First-principles data

compound, space group, case, functional, volume [Å³ per atom], lab value
PdAgO2, "Pmmm, no. 47", -, TM, 14, -
BiAlS3, P21/m, -, MACE-MPA-0 (machine-learned potential), 24, -
MgTaVO2F8, "Cm, no. 8", -, r2SCAN+D3(BJ), 15, -
VTaNb, "P3m1, no. 156", -, PBEsol, 16, -
B3AlSb4, "Pm, no. 6", -, r2SCAN+D3(BJ), 21, -
BaCaMg2, "P4/mmm, no. 123", -, MS0, 36, -
TiAl3-type TaPd3, -, +1.2% uniaxial deformation along [100], r2SCAN+SOC, 15, unstrained TaPd3 (I4/mmm): volume 15.01 Å³/atom (diffraction)
Pt4Si3Ge, "Pm, no. 6", -3% uniaxial deformation along [001], r2SCAN, 15, -
ScInF4, "C2/c, no. 15", -, PBEsol, 16, -
Al4Si4AsP3, Cm, -, r2SCAN+D3(BJ), 21, -
LaCuAl5, "P4/mmm, no. 123", -, LDA, 18, -
Ca2Pb3O8, "C2/m, no. 12", at p = 15 GPa, r2SCAN+rVV10, 13, -
Ti3IrAgIn3, "P-6, no. 174", -, r2SCAN+SOC, 18, -
K2Pd3Te4, "Fmmm, no. 69", -, r2SCAN+rVV10+SOC, 29, -
L12 niobium trialuminide, -, -, r2SCAN+SOC, 16, -
ZrTiPd, P4/nmm, -, HSE03, 18, -
Ti3AlC, Pm-3m, -, HSE06, 14, -
TiZr2S2Se4, "C2/m, no. 12", (010) in-plane biaxial strain of +1.5%, r2SCAN+D3(BJ), 24, -
TiNi4Ga, Cmmm, -, LDA, 12, -
CaGa2Sb2O7, R32, -, r2SCAN+rVV10, 16, -
TaPt5, "C2/m, no. 12", (001) in-plane biaxial strain of +3%, MACE-MPA-0 (machine-learned potential), 16, -
Mg2In2O5, R3m, +1.5% uniaxial strain along [0001], r2SCAN, 13, -
tin(IV) sulfide, "Pnnm, no. 58", -, r2SCAN, 26, -
Ti, P6/mmm, +1.2% uniaxial strain along [1-100], spline MEAM (force field), 17, unstrained Ti (P63/mmc): volume 17.66 Å³/atom (diffraction)
Cd5S3Se2, I-4m2, +2% uniaxial strain along [001], r2SCAN, 27, -
BaCaMo2N2, P-4m2, -, MS-PBEl, 19, -
B3N2As, I-4m2, -, GFN1-xTB (tight binding), 8, -
MoRuP, "P-62m, no. 189", -, r2SCAN+rVV10, 13, -
K3Ag3As2, "R-3m, no. 166", -, PBEsol, 27, volume 27.64 Å³/atom (diffraction)
LaY2LuO6, "P3m1, no. 156", (0001) in-plane biaxial strain of -1.5%, MACE-MPA-0 (machine-learned potential), 14, -
Nb3C, Immm, -, r2SCAN, 15, -
CaGa2Te4, "Cccm, no. 66", -, PBEsol, 30, -